Simulation summary

Calculations on spinel CdFe2O4 (space group Fd-3m) (on the r2SCAN+U structure) with HISS yield a calculated least direct gap of 4.41 eV. In experiments on CdFe2O4 (alloy, Fd-3m), the smallest direct gap is 2.1 eV (film, 130 nm, optical absorption).
With r2SCANh, we obtain for orthorhombic Tl2Cu2SnS4 (space group Ibam, no. 72) a calculated least direct gap of 1.53 eV.
Calculations on phenacite (beryllium silicate) with DFT (PBE) yield a calculated least direct gap of 5.88 eV. When it is measured, the band gap is 8.5 eV (single crystal, 300 K, estimate from VUV reflection and luminescence excitation spectra).
With LC-ωPBE, we obtain for orthorhombic CsGeB3O7 (space group Pna2_1, no. 33) (on the r2SCAN structure) a calculated least direct gap of 12.48 eV. In the lab, CsGeB3O7 (Pna21) shows a band gap of 5.76 eV.
Calculations on Na6Si3OS8 (space group P21/c) with HSE06 hybrid DFT yield a calculated least direct gap of 4.63 eV.
With HSE06 hybrid DFT, we obtain for 2H-molybdenum diselenide a calculated least direct gap of 1.96 eV. Experiment gives it a smallest direct gap of 1.42 eV (bulk).
With QSGW, we obtain for rocksalt calcium telluride (on the r2SCAN+rVV10 structure) a calculated least direct gap of 4.49 eV.
Calculations on monoclinic KSi2P3 (space group C2/c, no. 15) (on the r2SCAN structure) with LAK yield a calculated least direct gap of 1.59 eV.
With HSE06 hybrid DFT, we obtain for orthorhombic BeAl2O4 (beryllium aluminum oxide) (space group Pnma, no. 62) (on the r2SCAN structure) a calculated least direct gap of 8.33 eV. When it is measured, the band gap is 9.0 eV (approximate value).
With CAM-B3LYP, we obtain for monoclinic ZnB12O14(OH)10 (space group P2_1/c, no. 14) (on the r2SCAN+rVV10 structure) a calculated least direct gap of 11.05 eV.
With RPBE, we obtain for double perovskite barium nickel tungstate a calculated least direct gap of 1.61 eV. In the lab, Ba2NiWO6 (Fm-3m) shows a band gap of 3.2 eV (powder, UV-visible diffuse reflectance).
Calculations on α-TeO2 (space group P41212) (on the r2SCAN structure) with G₀W₀@PBE yield a calculated least direct gap of 4.44 eV. In the lab, it shows a smallest direct gap of 3.79 eV (alpha-TeO2 (paratellurite), powder, diffuse reflectance spectroscopy).
With LAK, we obtain for chiolite (Na5Al3F14) a calculated least direct gap of 7.76 eV.
With HSE06 hybrid DFT, we obtain for ZnBr2 (space group I41/acd) (remark: it relaxed far from the starting structure) a calculated least direct gap of 4.82 eV.
With DFT (PBE), we obtain for cubic SrF2 (space group Fm-3m) a calculated least direct gap of 6.89 eV.
Calculations on orthorhombic antimony triselenide (on the r2SCAN+rVV10 structure) with an optimally tuned hybrid with spin-orbit coupling yield a calculated least direct gap of 1.29 eV. As measured, it has a smallest direct gap of 1.17 eV (orthorhombic, 298 K).
Calculations on layered perovskite lanthanum dititanate (space group P2_1, no. 4) (on the r2SCAN structure) with PBEsol-1/2 yield a calculated least direct gap of 4.34 eV. When it is measured, the band gap is 3.8 eV (monoclinic perovskite).
With G₀W₀@HSE06, we obtain for K2Sn2S5 (space group C2/c) (on the r2SCAN+rVV10 structure) a calculated least direct gap of 3.19 eV.
Calculations on wulfenite (lead(II) molybdate) with HSE06 hybrid DFT yield a calculated least direct gap of 4.12 eV.
With revTPSS, we obtain for corundum-type Mg4Ta2O9 (space group P-3c1, no. 165) a calculated least direct gap of 4.33 eV.
With HSE06+D3, we obtain for A-lanthana a calculated least direct gap of 5.40 eV. In the lab, La2O3 (C-form, Ia-3) shows an optical gap of 5.6 eV (film, onset of strong absorption, UV absorption edge).
Calculations on m-zirconium dioxide with revTPSS yield a calculated least direct gap of 3.76 eV. Experimentally, it has a smallest direct gap of 5.3 eV (monoclinic, electron energy loss spectroscopy).
Calculations on pyrite-type zinc disulfide with HSE06 hybrid DFT yield a calculated least direct gap of 2.94 eV.
Calculations on orthorhombic bismuth tantalate with r2SCAN0 yield a calculated least direct gap of 5.65 eV. Experimentally, BiTaO4 (P-1) has a band gap of 2.77 eV (powder, UV-visible diffuse reflectance).
Calculations on monoclinic Pb2NbO2(SeO3)2Cl (space group P2_1, no. 4) (on the r2SCAN structure) with PBEsol-1/2 yield a calculated least direct gap of 3.77 eV.
Calculations on orthorhombic AgVO2(IO3)2 (space group Pccn, no. 56) with DFT-LDA yield a calculated least direct gap of 0.76 eV.
Calculations on monoclinic NaH3Se2O6 (sodium trihydrogen selenite) (space group P2_1/c, no. 14) (on the r2SCAN structure) with r2SCANh yield a calculated least direct gap of 5.73 eV. Experiment gives it an optical gap of 4.9 eV (single crystal, 298 K, approximate value, optical absorption edge).
With DFT (PBE), we obtain for CuAlTe2 (space group I-42d) a calculated least direct gap of 1.01 eV. Measurements on CuAlTe2 (I-42d) find a band gap of 2.06 eV.
Calculations on zabuyelite (Li2CO3) (space group C2/c) with r2SCAN0 yield a calculated least direct gap of 8.67 eV. In experiments on it, the optical gap is 7.5 eV (roughly, between 7.1 and 7.6 eV by the onset's assumed shape, at 295 K, by reflection electron energy loss spectroscopy).
With HISS, we obtain for gamma-cesium lead triiodide (space group Pnma, no. 62) (on the r2SCAN+rVV10 structure) a calculated least direct gap of 2.46 eV.
Calculations on olivine-type cadmium orthogermanate (space group Pnma, no. 62) with HSE06 hybrid DFT yield a calculated least direct gap of 2.83 eV.
With G₀W₀@r2SCAN, plus r2SCAN's shift by spin-orbit coupling, we obtain for antiferroelectric orthorhombic sodium niobium oxide (space group Pbcm, no. 57) (on the r2SCAN structure) a calculated least direct gap of 4.17 eV. In the lab, it shows a smallest direct gap of 4.45 eV (295 K, spectroscopic ellipsometry).